Compound & Space group & experiment & Functional & Volume per atom [Å³/atom] \\
\hline
RuRh₃Co₂ & P3m1 & - & MACE-MPA-0 (machine-learned potential) & 13.2 \\
Zr₂MoSi₂ & P4/mbm & - & r2SCAN & 17.1 \\
Mg₃Si₂ & P4/mbm & - & PET-OMAD-S (machine-learned potential) & 18.9 \\
Fe₃Ni & R3̄m & - & r2SCAN+rVV10 & 11.4 \\
γ-CuI & F-43m & volume = 27.74 Å³/atom (diffraction) & LDA & 26.2 \\
Na₂RaSnSe₄ & I4̄2m & - & MS-PBEl & 32.0 \\
Sc₃NiZn₂ & P4/mmm & - & PBEsol & 17.0 \\
FePt₂Zn & P4/mmm & - & PBEsol & 13.7 \\
Y₂HoCs₃Se₆ & C2/m & - & PBEsol & 31.2 \\
RuNiCu & Imm2 & - & MACE-MPA-0 (machine-learned potential) & 12.3 \\
ScGaNb₂O₈ & P1̄ & - & PBEsol & 11.1 \\
Tl₂TcFCl₅ & I4mm & - & PBEsol & 23.9 \\
Hf₂TiTe₆ & C2/m & - & r2SCAN+D3(BJ) & 30.5 \\
BaSrPdGa & R3m & - & MACE-MPA-0 (machine-learned potential) & 36.6 \\
ordered Cd₀.₄Zn₀.₆Se₀.₁S₀.₃Te₀.₆ & Cm & - & PET-MAD-S 1.6+D3(BJ) (machine-learned potential) & 27.0 \\
ZnNbF₆ & R3̄ & - & r2SCAN+rVV10 & 12.8 \\
Nb5Cr4Al & P4/mmm & - & r2SCAN & 15.1 \\
Ta₄TiRu₇ & P3m1 & - & r2SCAN & 15.7 \\
CuPb₂ & Fm3̄m & - & r2SCAN & 25.1 \\
Ti₆AlSn & P3̄m1 & - & PBEsol & 16.8 \\
Ta₄Mn & I4/m & - & MACE-MPA-0 (machine-learned potential) & 16.6 \\
K₃H₂F & Immm & - & PET-MAD-S 1.6 (machine-learned potential) & 20.8 \\
CaCu₂SiSe₄ & I222 & - & PBEsol & 21.1 \\
Sc₃Ir₂Ni & P4/mmm & - & vdW-DF-cx & 16.0 \\
TaNbMoMn & F4̄3m & - & SevenNet-0 (machine-learned potential) & 15.7 \\
Sr4Se3 & C2/m & - & PBEsol & 33.5 \\
TaNi₃Pd₃Al & Fmm2 & - & EAM (force field) & 14.0 \\
CoPt₂Pd & P4/mmm & - & r2SCAN & 14.2 \\
WNi₂ & Immm & - & PBEsol & 12.0 \\
ordered TlGaS₁.₅Te₀.₅ & Pm & - & PET-OMAD-S (machine-learned potential) & 24.5 \\
NaCdPS₄ & I4̄ & - & PBEsol & 26.1 \\
Ca2Rh & I4/mcm & - & r2SCAN & 25.7 \\